{"formula": "GeNiTi", "sg": "#62", "case": "(001) in-plane biaxial strain of +0.75%", "xc": "PBEsol", "energy relative to the unstrained cell [meV/atom]": 1.413, "mean in-plane stress, positive in tension [GPa]": 2.206}
{"formula": "zircon-type ScVO4", "sg": "I41/amd", "case": "at 6 GPa", "xc": "LDA", "volume [Å³/atom]": 10.9, "experimental value": "ScVO4 (I41/amd) at ambient pressure: volume = 11.72 Å³/atom (diffraction)"}
{"formula": "Mo4Ta2W3", "sg": "#164", "xc": "AM05", "remark": "doubtful", "density of states within about 0.2 eV of the Fermi level [states/eV per atom]": 0.420}
{"formula": "BrGaH", "sg": "#12", "xc": "HSE06", "calculated band gap [eV]": 2.86}
{"formula": "I2KTl", "sg": "#160", "xc": "r2SCAN", "lattice constant a [Å]": 4.874, "lattice constant c [Å]": 26.05, "density [g/cm³]": 4.623, "mean distance to the nearest neighbour [Å]": 3.541, "mean distance from K to its 6 nearest neighbours [Å]": 3.572}
{"formula": "Cd3Hg2S4Te", "sg": "#44", "xc": "N12", "volume [Å³/atom]": 26.9}
{"formula": "HfSnO", "sg": "P3m1", "xc": "RPA@r2SCAN", "remark": "doubtful: it includes the strain energy of another functional's geometry", "formation energy [eV/atom]": -1.54}
{"formula": "MgPb2S3", "sg": "#71", "xc": "BLYP", "formation energy [eV/atom]": -0.98}
{"formula": "Ti2WAl5", "sg": "Pmmm", "xc": "MACE-MPA-0 (machine-learned potential)", "remark": "without LO-TO splitting", "highest zone-center phonon [cm-1]": 326}
{"formula": "AgMo5NbPt", "sg": "#25", "xc": "r2SCAN+SOC", "density of states within about 0.2 eV of the Fermi level [states/eV per atom]": 1.010}
{"formula": "ordered BaSe0.8Te0.2", "sg": "#71", "xc": "r2SCAN", "calculated band gap [eV]": 2.19}
{"formula": "MgAu2Al", "sg": "P4/mmm", "xc": "r2SCAN+SOC", "formation energy [eV/atom]": -0.49}
{"formula": "orthorhombic SeSn", "sg": "#62", "case": "strained +4.5% in shear between [010] and [100]", "xc": "rVV10", "energy relative to the unstrained cell [meV/atom]": 1.463, "shear stress [GPa]": 0.366}
{"formula": "C3GeSi4", "sg": "#25", "xc": "HSE06", "volume [Å³/atom]": 12.3}
{"formula": "ordered Sn0.5Si0.5O2", "sg": "#17", "xc": "rigid-ion Morse (force field)", "lowest optical phonon at the zone centre (negative if imaginary) [cm⁻¹]": -77.49}
{"formula": "CLa2RhZn", "sg": "#123", "xc": "HSE06", "calculated band gap [eV]": 0.00}